We ran HSE (32% exact exchange) with Kumagai-Oba charge correction on O-doped Al48N48 under −1% strain and found that its (+1/−1) charge transition level (CTL) depth is 0.745 eV, its effective U is -0.343 eV and its optical ionization energy is 2.58 eV.
We ran our DFT code (PBEsol) on the (001) face of silicon after addition of 1 bromine, 1 chlorine and 2 hydrogen atoms (structure no. 434359) and found that its E_rel (start = 0) is -2.03 eV.
We ran r²SCAN+rVV10 on a (1 0 0)-oriented surface of cubic Sc3BBi (Pm-3m) and found that its E_surf is 1.3 J m-2.
We ran r²SCAN+rVV10 on a (1 1 1)-oriented surface of cubic PtLi2Sb (F-43m) and found that its E_surf is 0.8 J m-2.
We ran r2SCAN on defect chalcopyrite HgGa2S4 (I-4) and found that its total magnetic moment per atom is 0.0 μB per atom.
We ran r2SCAN on trigonal TiLi2TeO6 (P-31c) and found that its mean atomic volume is 11 Å³/atom.
When threefold vacancy beside two Sn in polar HfO2 at Δμ(O) = −4.5 eV is calculated with HSE06, the first-electron thermal trap depth below the CBM is 3.24 eV, the optical detrapping energy of the first captured electron is 4.75 eV and the binding energy is 0.471 eV.
When monoclinic potassium tetrachloroborate (KBCl4) (P21) is calculated with r²SCAN+rVV10, the formation energy from the elements is -1.6 eV atom⁻¹.
Measurements on CuAu (P4/mmm) find a volume of 14.39 Å³/atom (diffraction). When L10 CuAu (P4/mmm) (no spin) is calculated with r2SCAN, the mean atomic volume is 15 Å³/atom.
We ran VASP (PBEsol) on the 4H polytype of SiC containing 10^20.2 Al dopant atoms/cm³ after 2000 °C growth in a 10^−1 bar hydrogen ambient with anion share 0.5 followed by annealing at 1200 °C (remark: hydrogen from H2 or its compound with the anion, whichever gives it the lower chemical potential) and found that its log10 hole carrier concentration (cm-3) is 19.77, its log10 of the compensating charge concentration in cm⁻³ is 16.68, its decimal logarithm of the solubility in atoms per cubic centimetre is 20.45 and its supersaturation Δμ is -0.255 eV.
When rhombohedral SnIn4Ge3O14 (R-3m) is calculated with r2SCAN, the mean atomic volume is 11 Å³/atom.
We ran a fit to the RPA's screening (on r²SCAN's bands) on tetragonal ZnMg4O5 (I4/m) and found that its range-separation parameter is 1.47 Å⁻¹.
When the (111) surface of Sc2OsZn (Fm-3m) is calculated with r²SCAN+rVV10, the E_surf is 1.9 J m-2.
We ran our DFT code (r²SCAN) on niobium-doped WSe2 with a dopant concentration of 10^18.5 cm⁻³, grown at 1100 °C with anion share 0.7 and a hydrogen partial pressure of 10^−2.5 bar and found that its log10 hole carrier concentration (cm-3) is 18.17, its acceptor binding energy is 0.0823 eV, its log10 of the compensating charge concentration in cm⁻³ is 13.91 and its supersaturation Δμ is -1.26 eV.
We ran r2SCAN on Rb2TaSbO6 (Fm-3m) and found that its total magnetic moment per atom is 0.0 μB per atom.
We ran our DFT code (PBE) on Ag3Cu/Pt/Au(111) at 200 °C and found that its εd is -3.51 eV, its energy change of the most favourable swap with the second atomic layer is 0.02 eV, its C–O stretch frequency of on-top CO is 2024 cm^-1 and its desorption temp. is 328 K.